Experiment gives MoS2 (2H monolayer, P63/mmc) an ionisation energy of 6.02 eV (monolayer, UPS).
Task: estimate the HSE06@PBE result for a 2D form of rhombohedral MoS₂ (3L) (remark: doubtful).
Answer: ionization potential (IP) 5.49 eV

Q: What does MACE-MPA-0 (machine-learned potential) give for SiAsPO₇ [P2₁, No. 4]?
A: The mean atomic volume is 10.5 Å³ per atom.

Q: What does PET-OMAD-S (machine-learned potential) give for the (100) surface of HfTiN [Pmn21] (7.9 Å film)?
A: The specific surface energy is 2.42 J/m2.

Q: What does DFT (PBEsol) give for a C dopant on a N site (C_{N}) in V₃GeN [Cmcm, No. 63] (sublattice concentration 1/6)?
A: The ΔE_sub is 1.43 eV.

Task: estimate the DFT (PBEsol) result for a (001)-oriented surface of CaBi₂ [Cmcm, No. 63] (9.1 Å thick film).
Answer: electron work function 3.60 eV

Task: estimate the DFT (r2SCAN) result for In₂AlAs₂Sb [Imm2, No. 44].
Answer: mean atomic volume 28.7 Å³ per atom

Q: What does DFT (LDA) give for the (110) surface of TiMoSi4 [F222] (4.0 Å film)?
A: The calculated band gap is 0.00 eV.

Task: estimate the AM05 result for an Al dopant on a Zn site (Al_{Zn}) (site 1 of 2) in MgZn₃O₄ [Amm2, No. 38] (sublattice concentration 1/12) (remark: doubtful: it includes the strain energy of another functional's geometry).
Answer: ΔE_sub -2.25 eV

Q: What does PET-OMAD-S (machine-learned potential) give for a neutral Se vacancy (V_{Se}) (site 4 of 4) in Ta₃NbSe₈ [P6̄m2, No. 187] (36-site supercell, all Δμ = 0 relative to the elemental phases) (remark: doubtful: it includes the strain energy of another functional's geometry)?
A: The E_f is 3.01 eV.

Task: estimate the DFT (PBEsol) result for BaSrHf₂O₆ [Imm2, No. 44].
Answer: mean high-frequency relative permittivity 4.586 and static refractive index n(0) averaged over directions 2.142

Q: What does PBEsol+U give for a B dopant on a N site (B_{N}) (next to 3 Ti and 3 Zr) in ZrTiN₂ [R3̄m, No. 166] (sublattice concentration 1/16)?
A: The mean density of states in a window of roughly ±0.4 eV centred on EF is 0.359 states/eV per atom.

Experimentally, In0.5Ga0.5N (alloy, wurtzite, P63mc) has a band gap of 1.75 eV (film, 295 K, optical absorption).
Q: What does HSE06@PBE give for a (010)-oriented surface of InGaN₂ [Pmc2₁, No. 26] (11.8 Å thick film)?
A: The calculated minimum direct band gap is 1.292 eV.

Q: What does MACE-MPA-0+D3(BJ) (machine-learned potential) give for Ga₆As₂SbP₃ [Cm, No. 8]?
A: The heat of formation is -0.31 eV per atom.

Task: estimate the DFT (PBEsol) result for a (001) film of LuS (about 11 Å thick, with Sc for the outermost Lu).
Answer: mean NN distance 2.574 Å, height difference Δz between the highest and lowest atoms 8.198 Å and nearest-neighbor distance between a substituted site and the rest of the film 2.481 Å

When undoped WO3 (phase not stated) is measured, the band gap is 2.7 eV (indirect, approximate).
Q: What does DFT (PBE) give for a Mo dopant on a W site (Mo_{W}) in WO₃ [Cmcm, No. 63] (sublattice concentration 1/8) (remark: doubtful: the cells may differ in a second way, such as a distortion that only some of them made, so their differences needn't come from the stated change)?
A: The calculated largest energy gap near the Fermi level is 1.401 eV and the calculated energy of the lowest unoccupied state relative to the highest occupied state is 1.401 eV.

Task: estimate the SCAN result for a (100)-oriented surface of orthorhombic FeSe₂ (7.1 Å thick film) (remark: doubtful).
Answer: electron work function 4.89 eV

Task: estimate the PBE+SOC result for GaBP₂ [R3m, No. 160].
Answer: electron band mass 0.32 m₀

Task: estimate the DFT (LDA) result for a (112̄0)-oriented surface of CuSi₂P₃ [P3m1, No. 156] (7.5 Å thick film).
Answer: calculated band gap 0.00 eV

Q: What does DFT (PBEsol) give for MgZnO2 [Pmc21]?
A: The a-axis length is 3.270 Å, the lattice parameter b is 5.609 Å, the c lattice constant is 5.158 Å, the ρ is 4.271 g cm⁻³, the mean NN distance is 1.967 Å and the shortest interatomic distance is 1.963 Å.

Q: What does HSE06@PBE give for a (112̄0)-oriented surface of CsLuS₂ [R3̄m, No. 166] (7.9 Å thick film)?
A: The calculated minimum direct band gap is 3.437 eV.

Task: estimate the PET-OMat-S (machine-learned potential) result for HfTiNbN₃ [I4mm, No. 107].
Answer: heat of formation -1.52 eV per atom

Q: What does PBE+D3(BJ) give for a (100)-oriented surface of CaBe₂Ge₂ [P4/nmm, No. 129] (6.1 Å thick film) (remark: doubtful: it includes the strain energy of another functional's geometry)?
A: The specific surface energy is 1.31 J/m2.

In the lab, MoC (phase not stated) shows a work function of 3.8 eV.
Task: estimate the DFT (PBE) result for a (101̄0)-oriented surface of MoC [P6₃/mmc, No. 194] (10.0 Å thick film).
Answer: electron work function 4.57 eV

Q: What does DFT (PBEsol) give for a P dopant on an As site (P_{As}) in a sheet of WAsBr (biaxially strained in plane by +2%, doped at 1 in 12)?
A: The a-axis length is 3.305 Å, the height difference Δz between the highest and lowest atoms is 3.585 Å, the mean dopant-site bond length (CN = 3) is 2.446 Å and the relative change in area per atom is 0.000 %.